Simulation summary

Compound, Symmetry, System, experiment, Theory, Remark, E_form [eV per atom]
AlB7As8, "Imm2, no. 44", -, -, PBE+D3(BJ), -, 0.54
Hg4S2SeTe, "P3m1, no. 156", P3m1 order with 20% unlike pairs, -, MACE-MPA-0 (machine-learned potential), -, -0.14
cubic SrHfO3, Pm-3m, -, "SrHfO3 (Pnma): formation enthalpy = -1784 kJ/mol, or -3.697 eV/atom (298 K, Kubaschewski's thermochemical tables)", LDA, doubtful: it includes the strain energy of another functional's geometry, -3.67
Pb2SnCd2S5, "R3m, no. 160", -, -, PBEsol, -, -0.53
FePt2Ni, Cmmm, -, -, PET-OMat-S (machine-learned potential), -, -0.19
La2AsO2, "I4/mmm, no. 139", -, -, PBEsol, -, -2.72
Fe3NiB2, Cmcm, -, -, PBEsol, -, -0.34
NaBaZrBiO6, "F-43m, no. 216", -, -, r²SCAN, doubtful: it includes the strain energy of another functional's geometry, -2.44
Pb2SSe, "P4/mmm, no. 123", -, -, PBE, doubtful: it includes the strain energy of another functional's geometry, -0.53
Mg5Se2Te3, C2/m, -, -, PET-OMAD-S (machine-learned potential), -, -0.98
CdHgZnSe3, "C222, no. 21", -, -, PBEsol, -, -0.46
In2Ga2SSe3, "P3m1, no. 156", -, -, r2SCAN+D3(BJ), doubtful: it includes the strain energy of another functional's geometry, -0.66
GeTi2O6, "C222, no. 21", -, -, PBEsol, -, -2.52
IrNiSi2, "Pmm2, no. 25", -, -, PET-OMat-S (machine-learned potential), -, -0.49
Sn2ZrTiO6, "Pmm2, no. 25", -, -, r²SCAN, doubtful: it includes the strain energy of another functional's geometry, -2.56
Au3CuBi4, P2/m, -, -, PET-MAD-S 1.6 (machine-learned potential), -, 0.03
Sn2GeTe3, "P-3m1, no. 164", -, -, PBEsol, doubtful: it includes the strain energy of another functional's geometry, -0.21
Ni3In2, "R-3m, no. 166", -, -, PBEsol, doubtful: it includes the strain energy of another functional's geometry, -0.16
SnMoSe4, P-6m2, -, -, LDA, -, -0.29
W8Cr2Re5, P42/mnm, -, -, PBE, -, 0.11
SrHCl, "P6_3/mmc, no. 194", -, -, PBEsol, -, -1.56
Li2MnRhF7, "Ima2, no. 46", -, -, PBE+U, -, -2.63
Ti4STe7, "P3m1, no. 156", -, -, MS2, doubtful: it includes the strain energy of another functional's geometry, -0.71
NaIrSi3, "I4mm, no. 107", -, -, LDA, doubtful: it includes the strain energy of another functional's geometry, -0.28
VCrN2, "Pmm2, no. 25", -, -, PET-OMat-S (machine-learned potential), -, -0.94
Ca2VNbO6, "P4/mmm, no. 123", -, -, r²SCAN, doubtful: it includes the strain energy of another functional's geometry, -3.09
Co2NiSi6, "P-3m1, no. 164", -, -, r²SCAN, doubtful: it includes the strain energy of another functional's geometry, -0.42
CuHP2O6, "R32, no. 155", -, -, PBEsol, -, -1.09
LaGe2TaO8, "I-4m2, no. 119", -, -, SevenNet-l3i5 (machine-learned potential), -, -2.28
TaWS4, "P-6m2, no. 187", -, -, rev-vdW-DF2, -, -1.07
Mn4V3PbO12, "R-3, no. 148", -, -, PBE+U, -, -2.17
HfZr3CN3, "Amm2, no. 38", -, -, PET-OMat-S (machine-learned potential), -, -1.63